Computed values

## monoclinic HP$_{2}$Rb$_{3}$Zn in Cm, no. 8
DD-r2SCANH with spin-orbit coupling results
computed band gap: 2.5 eV

## trigonal Bi$_{2}$CaMg$_{2}$ in P-3m1, no. 164
HSE06+D3 results
computed band gap: 1.1 eV

## Na6Si2O7 in P1
HSE06 results
computed band gap: 4.9 eV

## monoclinic FLa$_{2}$N$_{5}$Nb$_{2}$ in Cm, no. 8
r2SCANh results
computed band gap: 1.6 eV

## cubic Cl$_{3}$CsSi in Pm-3m, no. 221
HSE06 results
computed band gap: 0.1 eV

## orthorhombic BaCsF$_{3}$ in Pnma, no. 62
GW (G₀W₀@r2SCAN) results
computed band gap: 9.5 eV

## rhombohedral CaCs$_{2}$Ge$_{4}$ in R3, no. 146
HSE06 results
computed band gap: 1.9 eV

## cubic AgCr$_{4}$InS$_{8}$ in F-43m, no. 216
r2SCAN results
computed band gap: 0.7 eV

## SrLaTcN4 in P21
HSE06 results
computed band gap: 2.9 eV

## SrSiB2O6 in P1
HSE06 results
computed band gap: 7.3 eV

## LaLuO3 in R-3c
PBE results
computed band gap: 3.9 eV
expt.: LaLuO3 (Pnma): optical gap = 5.6 eV (at an unstated temperature, on a single crystal)

## orthorhombic AlCoSb$_{2}$Se$_{6}$ in Pmc2$_{1}$, no. 26
HSE06 results
computed band gap: 1.2 eV

## orthorhombic sodium tetrahydroaluminate (NaAlH$_{4}$) in Cmcm, no. 63
HSE06 results
computed band gap: 3.4 eV

## cubic Au$_{3}$I$_{13}$Li$_{4}$ in P23, no. 195
PBE results
computed band gap: 0.9 eV

## trigonal ClTaTe in P31m, no. 157
HSE06 results
computed band gap: 0.8 eV

## orthorhombic BrFSn in Cmce, no. 64
GW (G₀W₀@r2SCAN) results
computed band gap: 4.3 eV

## zircon-type scandium orthovanadate
HSE06 results
computed band gap: 4.2 eV
expt.: optical gap = 3.49 eV (77 K, lowest band of the luminescence excitation spectrum)

## α-quartz silicon(IV) oxide
HSE06 results
computed band gap: 7.8 eV
expt.: band gap = 9.0 eV (quartz, approximate)

## cubic lead manganite (PbMnO$_{3}$) in Fd-3m, no. 227
HSE06 results
computed band gap: 0.0 eV

## monoclinic ordered K$_{0.5}$Na$_{0.5}$Si in C2/c, no. 15
HSE06 results
computed band gap: 1.6 eV

## rhombohedral CaF$_{6}$Mo in R-3, no. 148
r2SCAN+U results
computed band gap: 1.9 eV

## rhombohedral BiIRa$_{2}$ in R-3m, no. 166
HSE06 results
computed band gap: 1.4 eV

## BaSrPBr in R3m
DD-RSH-CAM with spin-orbit coupling results
computed band gap: 2.7 eV

## beta-lithium metagallate
r2SCAN results
computed band gap: 4.0 eV
expt.: band gap = 5.6 eV (orthorhombic)